1. GdPdSn [Pnma]: PBE+U magnetic moment 0.00 μB per atom
2. C11b niobium disilicide: LDA volume 14.3 Å³ per atom; vs measured: NbSi2 (P6222): volume = 14.60 Å³/atom (diffraction)
3. InAlBi2 [R3m]: revTPSS volume 35.4 Å³ per atom
4. Mo3Fe3AlGe [Pm], +1.6% biaxial strain in the (010) plane: SCAN density of states within about 0.2 eV of the Fermi level 0.521 states/eV per atom, spin polarisation near the Fermi level -7.65 %, largest spin moment on one atom 2.601 μB
5. PtIn2 [Fm-3m], at 4 GPa: r2SCAN (remark: without LO-TO splitting) highest zone-center phonon 150 cm⁻¹
6. TiW3 [C2/m], +1% uniaxial strain along [010]: PBEsol density of states within about 0.2 eV of the Fermi level 0.688 states/eV per atom, energy relative to the unstrained cell 1.229 meV/atom, uniaxial stress, positive in tension 2.575 GPa
7. lead zirconate titanate 50/50 [Pmm2]: r2SCAN (remark: doubtful) hole mass (harmonic mean over directions) 0.558 m_e
8. TaSiCSn [Pmm2], at 20 GPa: LAK (remark: doubtful) mean Fermi velocity 5.235 10⁵ m/s
9. ScAlN2 [Pna2_1], -2.25% biaxial strain in the (100) plane: r2SCAN volume 11.9 Å³ per atom
10. wurtzite zinc telluride: PBEsol (remark: doubtful) mean electronic relative permittivity 8.816, long-wavelength refractive index (mean over directions) 2.969; vs measured: ZnTe (F-43m): electronic permittivity = 7.4, refractive index = 3.1 (300 K, near band gap, long-wavelength side)
11. titanium(II) sulfide [P-6m2], +2% uniaxial strain along [0001]: PBE (remark: doubtful) density of states within about 0.2 eV of the Fermi level 0.190 states/eV per atom
12. Ag2TaNbO6 [R3], +1.5% biaxial strain in the (0001) plane: revTPSS theoretical band gap 1.83 eV